First-principles data

Calculations on ScInS3 [R3c, rhombohedral] with r2SCAN yield a total magnetic moment per atom of 0.00 Bohr magnetons per atom. With r2SCAN+rVV10, we obtain for MnP-type palladium monogermanide a G of 55 GPa and an elastic modulus of 146 GPa. Calculations on Ca3MoO6 [P21/c, monoclinic] with r2SCAN with independent particles and G0W0's gap, at long wavelengths yield a long-wavelength birefringence in the independent-particle approximation of 0.033 and a static refractive index in the independent-particle approximation of 2.08. Calculations on a (100)-oriented Sc3Ga5O12 surface [Ia-3d, cubic] with r2SCAN (remark: may be polar) yield a surface energy per unit area of 1.98 J/m^2. In the lab, BiVO4 (I41/amd) shows a highest zone-centre phonon of 858 cm⁻¹ (Raman). Calculations on tetragonal zircon bismuth orthovanadate with r2SCAN yield a frequency of the highest optical mode at q = 0 neglecting LO–TO splitting of 877 cm⁻¹, a wavenumber of the most intense Raman band in the 120–400 cm⁻¹ region of 362 cm⁻¹, a Raman efficiency of the most intense line between 120 and 400 cm⁻¹ of 861.4 10⁻⁹ per cm and steradian, an area of the most intense Raman band in the 120–400 cm⁻¹ range as a percentage of the full-spectrum area of 27 % and a total Raman efficiency S_tot in the 120–400 cm⁻¹ window without LO lines of 1186.0 10⁻⁹ per cm and steradian. With r2SCAN, we obtain for Mn3Ir5 [Cmmm, orthorhombic] a ρ_calc of 16.97 g/cc, an energy relative to competing phases of 37 meV atom⁻¹, a cohesive energy of the solid of 5.99 eV per atom and a DOS at E_F of 0.77 per eV per atom. With r2SCAN, we obtain for the (20-1) surface of Cs2K2Cd3O5 [P-1] a surface energy per unit area of 0.46 J/m^2. With r2SCAN, we obtain for a (001)-oriented Sc2CoGe2 surface [C2/m, monoclinic] a surface energy per unit area of 1.38 J/m^2. Calculations on CaLu2O4 [Cmcm, orthorhombic] with PBE0 yield a calculated VBM–CBM gap of 5.53 eV. With r2SCAN+rVV10, for the best-conducting or the mean polarisation, we obtain for Hf2NbIn [Cmcm] (remark: above a zero of ε1 at 1.41 eV that is too damped to count) a lowest plasmon energy for the most conductive or the average polarisation of 17.12 eV. With HSE06, we obtain for Cu2HgSiTe2Se2 [Fmm2, orthorhombic] (temperature: 300) a phonon thermal conductivity in the direction of highest conductivity at room temperature from HSE06 Boltzmann transport calculations of 0.98 W m⁻¹ K⁻¹, an isotopically pure mean κ_L at room temperature (HSE06, BTE) of 0.91 W m⁻¹ K⁻¹, a relative contribution of four-phonon processes to the scattering of heat-carrying modes at room temperature, from the Boltzmann transport equation with HSE06 of 30.7 %, a mean free path above which phonons carry half of the heat at room temperature (Boltzmann transport, HSE06) of 12.0 nm, a lattice thermal conductivity along the a axis at room temperature from the Boltzmann transport equation with HSE06 of 0.98 W m⁻¹ K⁻¹ and a lattice thermal conductivity along the b axis at room temperature from the Boltzmann transport equation with HSE06 of 0.98 W m⁻¹ K⁻¹. With r2SCAN, we obtain for ZnBeTe2 [P-4m2] an ε_∞ (r2SCAN) of 7.36. In the lab, CaSnO3 (Pnma) shows a band gap of 4.4 eV (powder, diffuse reflectance) and a density of 5.572 g/cm³ (perovskite type, X-ray cell volume). With r2SCANh, we obtain for orthorhombic calcium tin oxide a calculated smallest direct gap of 4.29 eV, a calculated electronic band gap E_g with SOC included of 4.18 eV, a ρ_calc of 5.60 g/cc and an energy relative to competing phases of -28 meV atom⁻¹. With r2SCAN+DMFT at 600 K with no U on the anions, we obtain for calcite-type VBO3 [R-3c] a threshold energy hν for an absorption coefficient of 5 per μm (insulator, DMFT) of 3.9 eV, a share of incident solar energy absorbed by a 200 nm thin film in DMFT of 32 %, an absorption coefficient at a wavelength of 633 nm from dynamical mean-field theory of 0.8 per μm and a 633 nm optical reflectivity within DMFT of 11 %. Calculations on copper manganite [P4332, cubic] (temperature: 300) with r2SCAN+U yield a relative weight of four-phonon processes in the scattering of heat-conducting phonons at room temperature (r2SCAN+U Boltzmann transport) of 6.4 % and a phonon mean free path at 50% cumulative lattice thermal conductivity at room temperature (BTE, r2SCAN+U) of 74.2 nm. Calculations on In2TeO6 [P321] with r2SCAN with the gap of HSE06, with independent particles yield an extinction coefficient k of the film at 532 nm of 0.00 and a refractive index n of the film at 532 nm of 1.99. With r2SCAN+rVV10, we obtain for a (001)-oriented Bi3NbO7 surface [P-1, triclinic] a surface energy per unit area of 0.57 J/m^2. Calculations on ZrNiSb [Pnma, orthorhombic] with r2SCAN yield a total magnetic moment per atom of 0.00 Bohr magnetons per atom. With r2SCAN, we obtain for Ta6O [C2/m, monoclinic] an ω_p,mid/ω_p,max (principal values) of 0.86, a fraction of incident solar radiation absorbed by a flat surface of 42 %, a light transmittance τ_v of a layer of thickness 200 nm under daylight illumination of 0.00 %, a negative of the ratio of the real to the imaginary part of the permittivity at 555 nm of 0.00, a R at 555 nm of 55 % and a ΔR between polarizations at 555 nm of 4 points. With PBEsol, we obtain for the (103) surface of Y2AlGe3 [Pnma] a surface energy per unit area of 1.07 J/m^2. With r2SCAN, we obtain for SrSiO3 [P-1] an ε_∞ of 2.73, a wavenumber of the softest optical phonon of 56 cm⁻¹, a maximum zone-center phonon frequency with LO-TO splitting of 1085 cm⁻¹ and a dielectric factor 1/ε∞ − 1/ε0 in the Fröhlich coupling of 0.241. With r2SCAN+rVV10, we obtain for NdGaTe2 [R-3m, rhombohedral] (temperature: 300) (remark: without scattering by electrons) a max. principal κ_L (300 K, BTE, r2SCAN) of 1.35 W m⁻¹ K⁻¹, a r2SCAN-BTE orientationally averaged lattice thermal conductivity at room temperature in the isotopically pure limit of 1.28 W m⁻¹ K⁻¹, a κ_lat along the a axis at room temperature from the phonon Boltzmann equation in r2SCAN of 1.35 W m⁻¹ K⁻¹, a lattice contribution to the thermal conductivity along b at room temperature (Boltzmann transport, r2SCAN meta-GGA) of 1.35 W m⁻¹ K⁻¹ and a c-axis lattice thermal conductivity at room temperature from the Boltzmann transport equation with r2SCAN of 1.11 W m⁻¹ K⁻¹. Calculations on barium zirconium borate [R-3c, rhombohedral] with r2SCAN+rVV10 yield a ΔE_f of -3.22 eV per atom. Calculations on a (100)-oriented C6O2N4F6 surface [P21/c, monoclinic] with r2SCAN+rVV10 yield a surface energy per unit area of 0.08 J/m^2. Calculations on Ag2GaTe3 [Imm2] (temperature: 300) with r2SCAN+rVV10 (remark: without scattering by electrons; metallic, and in good metals electrons carry most of the heat; the lattice part leaves out scattering by electrons, so may be too high) yield a max. principal κ_L (300 K, BTE, r2SCAN) of 1.59 W m⁻¹ K⁻¹, a r2SCAN-BTE orientationally averaged lattice thermal conductivity at room temperature in the isotopically pure limit of 1.49 W m⁻¹ K⁻¹, a κ_lat along the a axis at room temperature from the phonon Boltzmann equation in r2SCAN of 1.48 W m⁻¹ K⁻¹, a lattice contribution to the thermal conductivity along b at room temperature (Boltzmann transport, r2SCAN meta-GGA) of 1.37 W m⁻¹ K⁻¹ and a c-axis lattice thermal conductivity at room temperature from the Boltzmann transport equation with r2SCAN of 1.59 W m⁻¹ K⁻¹. With r2SCAN+rVV10, we obtain for Ag2BeSnTe4 [I-42m, tetragonal] a phonon MFP at 50% of cumulative κ_L at room temperature from the Boltzmann transport equation with r2SCAN of 43.0 nm and a four-phonon scattering rate of heat-carrying phonons normalized to their total rate at room temperature (Boltzmann equation, r2SCAN functional) of 24.6 %. With r2SCAN, from the elastic constants, we obtain for CuMgVO4 [Cmcm, orthorhombic] a polycrystalline longitudinal sound velocity of 6.78 km s⁻¹, a transverse elastic wave velocity v_t of the polycrystalline material of 3.50 km s⁻¹ and a Debye temperature (T_D) derived from the elastic tensor of 523 K. Calculations on a (112)-oriented HfCoAl2 surface [Cmcm, orthorhombic] (no spin) with r2SCAN yield a WF of 4.42 eV. Calculations on the (101) surface of ErIrGe [Pnma] with r2SCAN yield a WF of 3.16 eV. Calculations on Ag2GeTe2Se [Imm2, orthorhombic] with r2SCAN yield a G of 13 GPa and an elastic modulus of 35 GPa. With HSEsol, we obtain for Ba2SbCl [R-3m, rhombohedral] an ε_∞ of 5.84, a lowest optical phonon frequency at Γ of 73 cm⁻¹ and a maximum zone-center phonon frequency with LO-TO splitting of 154 cm⁻¹. With r2SCAN+rVV10, we obtain for a (30-1)-oriented YSc3S6 surface [P21/m, monoclinic] an IP of 6.44 eV.